DFT results

[MACE-MPA-0 (machine-learned potential)] Ca2TeF2 (P-3m1), -1.5% biaxial strain in the (11-20) plane, other dimensions held: elastic strain energy = 3.884 meV per atom, average in-plane normal stress (+ tensile, − compressive) = -2.045 GPa
[DFT (PBEsol)] monoclinic bismuth oxide (BiO2) (C2/c, No. 15), biaxially strained by +1.5% in the (100) plane: V/N = 14.4 A^3/atom [measured: unstrained BiO2 (C2/c): volume 13.98 Å³/atom (diffraction)]
[DFT (PBEsol)] tetragonal Ir5Cu intermetallic (P4/mmm, No. 123): electronic density of states near the Fermi level (within about 0.2 eV) = 0.935 states/eV per atom, polycrystalline shear modulus in the Voigt-Reuss-Hill approximation = 182.5 GPa, Hill-averaged Young's modulus = 462.0 GPa, elastic stiffness constant C11 = 630.1 GPa, elastic stiffness constant C12 = 176.6 GPa, elastic stiffness constant C13 = 232.6 GPa
[DFT (PBEsol)] tetragonal calcium aluminum telluride (CaAl2Te4) (I422, No. 97): V/N = 30.3 A^3/atom
[DFT (PBEsol)] tetragonal ZrTiZnGa intermetallic (I-4m2, No. 119): V/N = 16.5 A^3/atom
[r2SCAN+rVV10] trigonal PdAu3Sn6 intermetallic (P3m1, No. 156), biaxially strained by -1.6% in the (0001) plane (remark: doubtful: the average over energy may be far from the value at the Fermi level itself, and can even change the other way): electronic density of states near the Fermi level (within about 0.2 eV) = 0.403 states/eV per atom
[DFT (r2SCAN)] Cr6FePd5 (Immm): electronic density of states near the Fermi level (within about 0.4 eV) = 1.176 states/eV per atom, spin polarisation of the electronic states near the Fermi level = 21.02 %, maximum site-projected spin moment = 2.986 μB
[hybrid DFT (HSE06)] tetragonal KNaCdSnS4 (I-4, No. 82), under +2.25% shear between [100] and [001]: theoretical energy gap = 3.10 eV